Formula; Symmetry; Case; Method; Remark; Computed lowest direct bandgap [eV]; measured
ZnMgSe2; P63mc; under an applied pressure of 8 GPa; PBE; -; 2.196; -
GaAl2BP4; Pm; +2% biaxial strain in the (001) plane; HSE06@PBE; -; 1.606; -
3C-AlN; -; -; GW (G0W0@PBE); -; 5.770; AlN (F-43m): smallest direct gap 5.93 eV (film, spectroscopic ellipsometry)
Sn3Si5; P-43m; -; B3LYP; -; 1.807; -
GaInSe2; I222; at the lattice parameters of InGaTe2; HSE06@PBE; -; 1.032; -
monoclinic MnLi2O3; -; (001) in-plane biaxial strain of +3%; PBEsol; -; 1.807; unstrained MnLi2O3 (C2/m): band gap 2.17 eV (powder, diffuse reflectance)
wurtzite GaP; P63mc; (0001) in-plane biaxial strain of -0.75%; PBE; -; 1.411; GaP (wurtzite, P63mc): band gap 2.13 eV (nanostructure, 4 K)
tetragonal perovskite TiPbO3; -; -; HSEsol; -; 3.868; -
Ga2AsP; P21/m; -; MS2; -; 0.757; GaP0.5As0.5 (alloy, F-43m): smallest direct gap 2.04 eV (polycrystal, 1e+17 carriers per cm³, 300 K, electroreflectance)
ZnMgO2; P3m1; (11-20) in-plane biaxial strain of +2%; LDA; -; 1.794; ZnMgO2 (alloy, P63mc): band gap 4.5 eV (film)
Ge4Si; Imma; (010) in-plane biaxial strain of -1.5%; PBEsol; doubtful: the gap is so narrow that the bands may be crossed or inverted; 0.102; Si0.2Ge0.8 (hexagonal (lonsdaleite, 2H) random alloy, P63/mmc): band gap 0.57 eV (nanostructure, 4 K, photoluminescence)
hexagonal La2O3; -; biaxially strained by -2.4% in the (0001) plane, cell otherwise fixed; PBE; -; 3.974; La2O3 (C-form, Ia-3): optical gap 5.6 eV (film, onset of strong absorption, UV absorption edge)